potassium dichloroiodate in Pnma, No. 62 was studied in r²SCAN+rVV10, where its volume equals 30.3 Å³ per atom. In the lab, KICl2 (P21/c) shows a volume of 33.47 Å³/atom (diffraction).
Within DFT (r2SCAN), WTaKSi4N8 in Pmc21, No. 26 is found to have a volume of 11.8 Å³ per atom.